Calculated properties

## AlNbO₄ (aluminum niobium oxide) (Cmmm), (010) surface, t_film = 9.7 Å
PBE results
surface energy σ: 0.5 J m⁻²

## Li₆Ta₂NbO₆ (lithium tantalum niobium oxide) (P-31m)
PBEsol results
remark: doubtful: the cell and its end members may not have kept one structure
alloy formation enthalpy from the P-3m1 parent compounds Li₂TaO₂ and Li₂NbO₂: -1.135 meV atom⁻¹

## Hf₃S₄Se₂ (Cm), ultrathin sheet, 2 ML
PBE0@PBE results
calculated bandgap: 2.2 eV

## Ru-Ir-Ag compound Ru₂IrAg (Pmmm), (110) surface, t_film = 8.9 Å
PBE results
⟨dNN⟩: 2.624 Å
slab thickness d between the centres of the outermost atoms: 7.224 Å
smallest interatomic separation: 2.530 Å

## ordered HgTe₀.₅Se₀.₅ (P-4m2)
PBE results
a: 4.573 Å
cell length c: 6.442 Å

## RbInBr₄ (rubidium indium bromide) (P2₁/c), (010) surface, t_film = 3.6 Å
r2SCAN results
valence band maximum below the vacuum level: 6.6 eV

## InGaN2 (P3m1), neutral N vacancy (site 4 of 8), 48-atom cell, from the pure elements
MACE-MPA-0 (machine-learned potential) results
E_f: 1.1 eV

## 2H-WS₂ (P6₃/mmc), Ga at the W position (Ga_W), +4.5% biaxial strain in the (0001) plane, 1/8 doping
PBE+D3(BJ) results
a: 3.296 Å
cell length c: 11.88 Å
mean dopant–neighbour distance over the 6 closest atoms: 2.483 Å
change in average atomic volume: -0.649 %

## wurtzite ZnS (P63mc), (10-10) surface, 6.6 Å film
PBEsol results
⟨dNN⟩: 2.243 Å
slab thickness d between the centres of the outermost atoms: 4.745 Å
smallest interatomic separation: 2.205 Å

## BaGa5 (P6/mmm)
AM05 results
remark: doubtful
D(E) averaged from about 0.4 eV below to about 0.4 eV above EF: 0.451 states/eV per atom

## Mo-Re-Ni compound MoReNi₄ (C2/m), (100) surface, t_film = 3.8 Å
PBE results
work function φ: 5.1 eV

## PtPdSi2 (P21/m), (010) surface, 3.6 Å film
PBEsol results
work function φ: 4.9 eV

## B1 RbF
WC results
remark: doubtful: it includes the strain energy of another functional's geometry
formation energy: -2.7 eV atom⁻¹
lab value: formation enthalpy = -557.7 kJ/mol (298 K)

## CaFCl (11-20) surface (P6₃/mmc), t_film = 7.8 Å
PBE results
valence band maximum below the vacuum level: 7.1 eV

## ordered Ge₀.₅Si₀.₅S₂ (I-4)
r2SCAN results
calculated largest eigenvalue gap in the neighborhood of the Fermi level: 2.653 eV
calculated energy gap between occupied and unoccupied states: 2.653 eV

## Ta₂WTiSi₄ (tantalum tungsten titanium silicide) (Pmm2), neutral missing Ta atom (v_Ta) (next to 6 Si, 2 Ta and 4 W), 32-atom supercell, referenced to the pure elements
r2SCAN results
E_f: 2.2 eV

## Ga2AlP3 (Imm2), (100) surface, 5.8 Å film
SCAN results
electron affinity χ: 5.1 eV

## LaCrGe₃ (lanthanum chromium germanide) (P6₃/mmc)
PBEsol results
D(E) averaged from about 0.4 eV below to about 0.4 eV above EF: 0.401 states/eV per atom
spin polarisation near the Fermi level: -14.07 %
highest spin moment of any atom: 1.365 μ_B
lab value: ordered moment = 1.22 μB (for Cr, by neutron diffraction)

## ordered Mg₀.₅Zn₀.₅O (10-10) surface (R-3m), t_film = 4.3 Å
r2SCAN results
surface energy σ: 2.1 J m⁻²

## Mn-Co-Ni compound Mn₂CoNi (P4/mmm)
MACE-MPA-0 (machine-learned potential) results
frequency of the lowest Γ-point optical mode (negative values denote imaginary frequencies): 177.3 1/cm

## PtSeTe (010) surface (Cm), t_film = 3.9 Å
PBEsol results
⟨dNN⟩: 2.452 Å
slab thickness d between the centres of the outermost atoms: 3.470 Å
smallest interatomic separation: 2.386 Å

## Hf₃SnSe₈ (hafnium tin selenide) (P-3m1), ultrathin sheet, 2 ML
r2SCAN+rVV10 results
work function φ: 6.1 eV

## W₂MoSi₆ (tungsten molybdenum silicide) (Fmmm), neutral missing W atom (v_W), 27 atoms/cell
PBEsol results
average outward movement of the atoms coordinating the defect site: -0.029 Å
maximum displacement of a host atom from its unrelaxed position: 0.045 Å

## ordered Si₁.₅Ge₀.₅C (100) surface (Imm2), t_film = 6.5 Å
PBE results
valence band maximum below the vacuum level: 5.1 eV

## Be₂YTaSi₂ (beryllium yttrium tantalum silicide) (P-3m1), Lu at the Y position (Lu_Y), 1 out of 4
PBEsol results
a: 3.703 Å
cell length c: 7.273 Å
mean dopant–neighbour distance over the 12 closest atoms: 2.926 Å
change in average atomic volume: -0.792 %

## wurtzite SiC (11-20) surface, 10.8 Å thick hydrogen-passivated film
HSE06@PBE results
calculated Eg^dir: 3.751 eV
lab value: bulk SiC (3C, F-43m): smallest direct gap = 6.0 eV (298 K)

## Ta₂NbN₃ (tantalum niobium nitride) (Ima2), (010) surface, t_film = 13.4 Å
PBE results
work function φ: 4.6 eV

## Cd₂HgZn₂S₅ (cadmium mercury zinc sulfide) (R3m), neutral missing S atom (v_S) (next to 3 Cd and 1 Zn), 30 atoms/cell
PBE0 results
calculated largest eigenvalue gap in the neighborhood of the Fermi level: 2.470 eV
calculated energy gap between occupied and unoccupied states: 2.470 eV

## BiSbSTe₂ (Cm)
r2SCAN results
formation energy: -0.2 eV atom⁻¹

## AgTaO₃ (silver tantalum oxide) (R-3c)
PBEsol results
volume per atom: 12 Å³ per atom
lab value: AgTaO3 (R3c): volume = 12.10 Å³/atom (diffraction)

## 4H-PbI₂ (P6₃mc), ultrathin sheet, 2 ML
GLLB-SC results
CBM effective mass: 0.29 m_0

## HfS2 (P63/mmc), sheet, 2 layers
rev-vdW-DF2 results
electron affinity χ: 6.1 eV